Simulation summary

Zr6TiN7 (space group R-3m)
functional: PET-OMat-S (machine-learned potential)
elastic modulus C44: 159.1 GPa
ν_VRH: 0.265
polycrystalline longitudinal elastic wave velocity vl: 7.732 km s⁻¹
transverse elastic wave velocity in the polycrystal: 4.371 km s⁻¹
θD from the mean sound velocity: 636.1 K

In2AsSb (space group P-4m2)
functional: PBE+D3(BJ)
remark: doubtful
elastic modulus C44: 26.67 GPa
ν_VRH: 0.316
empirically predicted hardness HV: 2.961 GPa
polycrystalline longitudinal elastic wave velocity vl: 3.627 km s⁻¹
transverse elastic wave velocity in the polycrystal: 1.881 km s⁻¹
θD from the mean sound velocity: 197.6 K

SnSiGe2 (space group P-4m2)
functional: SevenNet-l3i5 (machine-learned potential)
elastic modulus C44: 26.65 GPa
ν_VRH: 0.334
empirically predicted hardness HV: 3.714 GPa
polycrystalline longitudinal elastic wave velocity vl: 4.525 km s⁻¹
transverse elastic wave velocity in the polycrystal: 2.261 km s⁻¹
θD from the mean sound velocity: 257.6 K

Pd
functional: GGA-PBE
elastic modulus C44: 63.05 GPa
ν_VRH: 0.382
polycrystalline longitudinal elastic wave velocity vl: 4.423 km s⁻¹
transverse elastic wave velocity in the polycrystal: 1.934 km s⁻¹
θD from the mean sound velocity: 261.7 K
experimental value: C44 71.1 GPa (single crystal), Poisson's ratio 0.39 (polycrystal, 295 K), longitudinal speed of sound 4.68 km/s, transverse speed of sound 1900 m/s (fcc), Debye temperature 275 K (fcc, 298 K, calorimetric)

CoCu2 (space group P-3m1)
functional: MACE-MPA-0 (machine-learned potential)
elastic modulus C44: 54.87 GPa
ν_VRH: 0.307
polycrystalline longitudinal elastic wave velocity vl: 5.167 km s⁻¹
transverse elastic wave velocity in the polycrystal: 2.726 km s⁻¹
θD from the mean sound velocity: 401.4 K

Bi2P2Se3 (space group R-3m)
functional: PET-MAD-S 1.6 (machine-learned potential)
remark: doubtful: it relaxed to a cell whose proportions differ from the given one's by over 8%
elastic modulus C44: 7.67 GPa

SrPdZnGe2 (space group I-4m2)
functional: PET-OMat-S (machine-learned potential)
elastic modulus C44: 33.50 GPa
ν_VRH: 0.306
polycrystalline longitudinal elastic wave velocity vl: 3.964 km s⁻¹
transverse elastic wave velocity in the polycrystal: 2.097 km s⁻¹
θD from the mean sound velocity: 255.6 K

YSc2P3 (space group P4/mmm)
functional: PET-MAD-S 1.6 (machine-learned potential)
elastic modulus C44: 56.71 GPa
ν_VRH: 0.199
polycrystalline longitudinal elastic wave velocity vl: 7.027 km s⁻¹
transverse elastic wave velocity in the polycrystal: 4.309 km s⁻¹
θD from the mean sound velocity: 519.1 K

TiBiAl2O6 (space group R3)
functional: PET-OMat-S (machine-learned potential)
elastic modulus C44: 69.25 GPa
ν_VRH: 0.292
polycrystalline longitudinal elastic wave velocity vl: 6.478 km s⁻¹
transverse elastic wave velocity in the polycrystal: 3.512 km s⁻¹
θD from the mean sound velocity: 530.8 K

Hf5C2N3 (space group I4/mmm)
functional: PET-OMat-S (machine-learned potential)
elastic modulus C44: 137.2 GPa

Sn3Ge3N8 (space group R3)
functional: PET-MAD-S 1.6 (machine-learned potential)
elastic modulus C44: 61.09 GPa
ν_VRH: 0.305
empirically predicted hardness HV: 10.16 GPa
polycrystalline longitudinal elastic wave velocity vl: 6.230 km s⁻¹
transverse elastic wave velocity in the polycrystal: 3.303 km s⁻¹
θD from the mean sound velocity: 465.2 K

CuCo2Ni (space group I4/mmm)
functional: SevenNet-l3i5 (machine-learned potential)
elastic modulus C44: 122.6 GPa
ν_VRH: 0.344
polycrystalline longitudinal elastic wave velocity vl: 6.260 km s⁻¹
transverse elastic wave velocity in the polycrystal: 3.051 km s⁻¹
θD from the mean sound velocity: 457.4 K

TaSbO5 (space group I4mm)
functional: CHGNet 0.3.0 (machine-learned potential)
elastic modulus C44: 18.46 GPa
ν_VRH: 0.325

La2ScFeO6 (space group R-3)
functional: PET-OMat-S (machine-learned potential)
elastic modulus C44: 47.26 GPa
ν_VRH: 0.318
polycrystalline longitudinal elastic wave velocity vl: 5.800 km s⁻¹
transverse elastic wave velocity in the polycrystal: 2.998 km s⁻¹
θD from the mean sound velocity: 427.6 K

Co10NiCu (space group P3m1)
functional: MACE-MPA-0 (machine-learned potential)
elastic modulus C44: 71.17 GPa
ν_VRH: 0.303
polycrystalline longitudinal elastic wave velocity vl: 5.875 km s⁻¹
transverse elastic wave velocity in the polycrystal: 3.124 km s⁻¹
θD from the mean sound velocity: 467.6 K

Cu
functional: GGA-PBEsol
elastic modulus C44: 91.83 GPa
ν_VRH: 0.341
polycrystalline longitudinal elastic wave velocity vl: 5.114 km s⁻¹
transverse elastic wave velocity in the polycrystal: 2.512 km s⁻¹
θD from the mean sound velocity: 373.7 K
experimental value: C44 75.4 GPa (at room temperature, by averaging published measurements, on single crystals), Poisson's ratio 0.35 (fcc), longitudinal speed of sound 4760 m/s, or 4.76 km/s (fcc), transverse speed of sound 2.27 km/s (298 K), Debye temperature 340 K (approximate value)

HgZn2S2Se (space group P3m1)
functional: PET-OMat-S (machine-learned potential)
elastic modulus C44: 22.00 GPa

PbCdSeTe (space group R3m)
functional: PET-MAD-S 1.6 (machine-learned potential)
elastic modulus C44: 18.47 GPa
ν_VRH: 0.335
polycrystalline longitudinal elastic wave velocity vl: 3.063 km s⁻¹
transverse elastic wave velocity in the polycrystal: 1.527 km s⁻¹
θD from the mean sound velocity: 166.6 K

CaTiCo10 (space group P6/mmm)
functional: PET-OMat-S (machine-learned potential)
elastic modulus C44: 48.24 GPa
ν_VRH: 0.397

Hg6SSe5 (space group P3m1)
functional: r²SCAN
remark: doubtful
elastic modulus C44: 11.10 GPa
ν_VRH: 0.382
polycrystalline longitudinal elastic wave velocity vl: 2.958 km s⁻¹
transverse elastic wave velocity in the polycrystal: 1.291 km s⁻¹
θD from the mean sound velocity: 141.3 K

InYAl2N4 (space group P-42m)
functional: PET-OMat-S (machine-learned potential)
elastic modulus C44: 63.88 GPa
ν_VRH: 0.322
polycrystalline longitudinal elastic wave velocity vl: 6.829 km s⁻¹
transverse elastic wave velocity in the polycrystal: 3.498 km s⁻¹
θD from the mean sound velocity: 488.0 K

AgNO3 (space group R3c)
functional: SevenNet-0 (machine-learned potential)
elastic modulus C44: 4.61 GPa
ν_VRH: 0.432
polycrystalline longitudinal elastic wave velocity vl: 3.255 km s⁻¹
transverse elastic wave velocity in the polycrystal: 1.128 km s⁻¹
θD from the mean sound velocity: 159.1 K

wurtzite InSb (space group P63mc)
functional: PET-OMat-S (machine-learned potential)
elastic modulus C44: 16.31 GPa
ν_VRH: 0.293
empirically predicted hardness HV: 2.906 GPa
polycrystalline longitudinal elastic wave velocity vl: 3.494 km s⁻¹
transverse elastic wave velocity in the polycrystal: 1.892 km s⁻¹
θD from the mean sound velocity: 189.4 K
experimental value: InSb (F-43m): Poisson's ratio 0.298 (isotropic average of measured elastic constants), longitudinal speed of sound 3.59 km/s (293 K), transverse speed of sound 1.91 km/s (293 K), Debye temperature 202 K; InSb (zincblende, F-43m): Knoop hardness 223 kgf/mm² (300 K)

Y2InGaO6 (space group P-6m2)
functional: MACE-MPA-0 (machine-learned potential)
elastic modulus C44: 85.33 GPa
ν_VRH: 0.322
polycrystalline longitudinal elastic wave velocity vl: 6.574 km s⁻¹
transverse elastic wave velocity in the polycrystal: 3.372 km s⁻¹
θD from the mean sound velocity: 469.6 K

Li2TaNbO6 (space group R-3)
functional: MACE-MPA-0 (machine-learned potential)
elastic modulus C44: 105.4 GPa
ν_VRH: 0.224
polycrystalline longitudinal elastic wave velocity vl: 6.817 km s⁻¹
transverse elastic wave velocity in the polycrystal: 4.063 km s⁻¹
θD from the mean sound velocity: 601.7 K

InGaAs2 (space group P3m1)
functional: GGA-PBE
remark: doubtful
elastic modulus C44: 25.12 GPa
ν_VRH: 0.277
empirically predicted hardness HV: 4.293 GPa
polycrystalline longitudinal elastic wave velocity vl: 4.209 km s⁻¹
transverse elastic wave velocity in the polycrystal: 2.338 km s⁻¹
θD from the mean sound velocity: 259.4 K

B2 RuTi (space group Pm-3m)
functional: r²SCAN
elastic modulus C44: 91.87 GPa
ν_VRH: 0.283
polycrystalline longitudinal elastic wave velocity vl: 6.697 km s⁻¹
transverse elastic wave velocity in the polycrystal: 3.687 km s⁻¹
θD from the mean sound velocity: 502.6 K

NiCu7In4 (space group P-3m1)
functional: PET-OMat-S (machine-learned potential)
elastic modulus C44: 16.15 GPa
ν_VRH: 0.417
polycrystalline longitudinal elastic wave velocity vl: 3.845 km s⁻¹
transverse elastic wave velocity in the polycrystal: 1.451 km s⁻¹
θD from the mean sound velocity: 198.9 K

Cr3PO7 (space group R3m)
functional: PET-OMat-S (machine-learned potential)
elastic modulus C44: 48.23 GPa

K4CuP2 (space group R-3m)
functional: PET-OMat-S (machine-learned potential)
elastic modulus C44: 5.91 GPa
ν_VRH: 0.289
polycrystalline longitudinal elastic wave velocity vl: 3.796 km s⁻¹
transverse elastic wave velocity in the polycrystal: 2.067 km s⁻¹
θD from the mean sound velocity: 211.9 K

Zn6S2Se3Te (space group P3m1)
functional: MACE-MPA-0 (machine-learned potential)
elastic modulus C44: 20.40 GPa
ν_VRH: 0.311
polycrystalline longitudinal elastic wave velocity vl: 4.268 km s⁻¹
transverse elastic wave velocity in the polycrystal: 2.237 km s⁻¹
θD from the mean sound velocity: 260.2 K

Mn2GaAlIn2 (space group P4mm)
functional: MACE-MPA-0 (machine-learned potential)
remark: not the ground state
elastic modulus C44: 17.36 GPa
ν_VRH: 0.319
polycrystalline longitudinal elastic wave velocity vl: 3.856 km s⁻¹
transverse elastic wave velocity in the polycrystal: 1.986 km s⁻¹
θD from the mean sound velocity: 252.5 K